Computed values

CuCN [R3m] by r2SCAN+D3(BJ) => D_calc 3.342 g/cm³, average nearest-neighbor distance ⟨dNN⟩ 1.383 Å, unit-cell parameter a 5.668 Å, lattice parameter c 4.799 Å, average distance from the Cu site to its 2 nearest neighbors 1.815 Å; vs lab value: a = 5.912, c = 4.849 Å (powder, 10 K, neutron diffraction); CuCN (phase not stated): density 2.9 g/cm³ (298 K)
SnPb7Se8 [Fm-3m, #225], ε_biax = +0.5% in the (001) plane by HSE06 => D_calc 7.781 g/cm³, average nearest-neighbor distance ⟨dNN⟩ 3.066 Å, shortest center-to-vertex distance in the Se coordination polyhedron 3.042 Å, maximum first-shell Se–neighbour separation r_max 3.122 Å, lattice strain Δd/d0 of the (001) planes -0.098 %
Bi4Pt4Zr2Hf [Ama2, #40] by r²SCAN => D_calc 12.15 g/cm³, average nearest-neighbor distance ⟨dNN⟩ 2.750 Å, unit-cell parameter a 9.231 Å, lattice parameter b 9.234 Å, lattice parameter c 12.69 Å
Ni2GeS4 [Fd-3m, #227], ε_biax = -1.5% in the (001) plane by r²SCAN => D_calc 4.546 g/cm³, average nearest-neighbor distance ⟨dNN⟩ 2.310 Å, shortest center-to-vertex distance in the S coordination polyhedron 2.308 Å, maximum first-shell S–neighbour separation r_max 2.361 Å, lattice strain Δd/d0 of the (001) planes 2.703 %
MoLi2NaO4 [I-42m, #121] by r²SCAN => D_calc 3.554 g/cm³, average nearest-neighbor distance ⟨dNN⟩ 1.941 Å, unit-cell parameter a 5.229 Å, lattice parameter c 6.726 Å, average distance from the Mo site to its 4 nearest neighbors 1.841 Å
As2S2Se [Pnnm, #58] by PBEsol => D_calc 4.450 g/cm³, average nearest-neighbor distance ⟨dNN⟩ 2.411 Å, unit-cell parameter a 5.144 Å, lattice parameter b 11.53 Å, lattice parameter c 3.685 Å, average distance from the As site to its 6 nearest neighbors 2.599 Å
C10H12As2 [P-1] by r2SCAN+D3(BJ) => D_calc 1.836 g/cm³, average nearest-neighbor distance ⟨dNN⟩ 1.195 Å, unit-cell parameter a 7.375 Å, lattice parameter c 9.897 Å, d_avg (As site to first-shell neighbours) 1.740 Å
FeRu2LaO6 [R3, #146] by r²SCAN => D_calc 7.030 g/cm³, average nearest-neighbor distance ⟨dNN⟩ 2.051 Å, unit-cell parameter a 5.413 Å, lattice parameter c 13.76 Å, average distance from the Ru site to its 6 nearest neighbors 2.041 Å
VSe5 [Cmcm, #63], alternating spin-up and spin-down (001) planes by r2SCAN+D3(BJ) => D_calc 5.204 g/cm³, average nearest-neighbor distance ⟨dNN⟩ 2.472 Å
ordered Zr0.5Ti0.5Se2 [C2, #5] by r2SCAN+D3(BJ) => D_calc 5.310 g/cm³, average nearest-neighbor distance ⟨dNN⟩ 2.572 Å, unit-cell parameter a 12.72 Å, lattice parameter b 7.341 Å, lattice parameter c 13.75 Å, lattice angle β of the conventional cell 117.5 degrees
MoTaZr2Ge2 [Pmc2_1, #26] by r²SCAN => D_calc 9.322 g/cm³, average nearest-neighbor distance ⟨dNN⟩ 2.669 Å, unit-cell parameter a 3.603 Å, lattice parameter b 8.483 Å, lattice parameter c 7.046 Å, d_avg (Zr site to first-shell neighbours) 2.931 Å
SnHf2Mg2O8 [C2/m, #12] by HSE06 => D_calc 6.627 g/cm³, average nearest-neighbor distance ⟨dNN⟩ 2.035 Å, unit-cell parameter a 9.982 Å, lattice parameter b 6.197 Å, lattice parameter c 5.361 Å, lattice angle β of the conventional cell 99.70 degrees
Mo2NbTe6 [C2/m, #12] by rVV10 => D_calc 7.077 g/cm³, average nearest-neighbor distance ⟨dNN⟩ 2.763 Å, unit-cell parameter a 17.82 Å, lattice parameter b 3.615 Å, lattice parameter c 8.320 Å, lattice angle β of the conventional cell 113.1 degrees
Cd4MgS4Se [Imm2, #44] by PBEsol => D_calc 4.530 g/cm³, average nearest-neighbor distance ⟨dNN⟩ 2.516 Å, unit-cell parameter a 4.146 Å, lattice parameter b 4.146 Å, lattice parameter c 29.06 Å, average distance from the Cd site to its 4 nearest neighbors 2.552 Å
Ga5N4Sb [R3m, #160] by r²SCAN => D_calc 5.999 g/cm³, average nearest-neighbor distance ⟨dNN⟩ 2.027 Å, unit-cell parameter a 3.174 Å, lattice parameter c 50.09 Å, average distance from the Sb site to its 4 nearest neighbors 3.057 Å
NaCl-type GaTe, +0.5% axial strain in the [110] direction by r²SCAN => D_calc 6.501 g/cm³, average nearest-neighbor distance ⟨dNN⟩ 2.925 Å, shortest center-to-vertex distance in the Ga coordination polyhedron 2.925 Å, maximum first-shell Ga–neighbour separation r_max 2.935 Å, average transverse strain -0.167 %; vs lab value: unstrained GaTe (monoclinic, C2/m): density 5.44 g/cm³